Computed values

Compound  Space group  System  Functional  Result  experiment
Ge2SeTe  Pmc2_1, #26  two-dimensional structure, 1 layer  HSE06  calculated minimum direct energy gap 1.288 eV  -
mercury tin selenide HgSnSe  P3m1, #156  (11-20)-oriented surface, 4.1 Å film  HSE06  calculated minimum direct energy gap 1.819 eV  -
Bi2Sb2S3Te3  P2/m, #10  -  HISS  calculated minimum direct energy gap 0.514 eV  -
ZrSe2 (zirconium diselenide)  R-3m, #166  two-dimensional structure, 3 layers  rVV10  calculated minimum direct energy gap 1.060 eV  bulk ZrSe2 (P-3m1): smallest direct gap 1.61 eV
Pb6Se5Te  P-3m1  (10-10) surface, 11.3 Å film  HSEsol  calculated minimum direct energy gap 1.166 eV  -
Mo5S3Se7  Cm, #8  two-dimensional structure, 1 layer  r2SCAN+D3(BJ)  calculated minimum direct energy gap 1.630 eV  -
titanium tin platinum sulfide TiSnPtS6  R3, #146  two-dimensional structure, 1 layer  HSEsol  calculated minimum direct energy gap 2.032 eV; direction-averaged hole mass mh (harmonic mean) 0.418 m0  -
KInSbH  R3m  (11-20) surface, 9.1 Å film  PBEsol  calculated minimum direct energy gap 1.145 eV  -
fluorite-type uranium dinitride  -  (111)-oriented surface, 12.1 Å film  LDA+SOC  calculated minimum direct energy gap 0.813 eV  -
strontium platinum nickel oxide Sr2PtNiO6  R-3, #148  (11-20)-oriented surface, 5.6 Å film  HSEsol  calculated minimum direct energy gap 1.243 eV  -
HgZn4S3Te2  R3m, #160  -  HSE06  calculated minimum direct energy gap 0.950 eV  -
magnesium nickel oxide MgNiO3  R-3, #148  -  HISS  calculated minimum direct energy gap 3.952 eV  -
AgZnVO4  I-4  (100) surface, 5.1 Å film  r2SCAN  calculated minimum direct energy gap 2.675 eV  -
Ca2AuO2Br  R-3m, #166  (11-20)-oriented surface, 7.5 Å film  r2SCAN+D4  calculated minimum direct energy gap 2.809 eV  -
potassium lithium chromium oxide KLiCrO4  I-4, #82  (100)-oriented surface, 8.3 Å film  r2SCAN  calculated minimum direct energy gap 3.131 eV  -
SrGeF6 (strontium hexafluorogermanate)  R-3m, #166  (11-20)-oriented surface, 3.6 Å film  LDA  calculated minimum direct energy gap 6.164 eV  -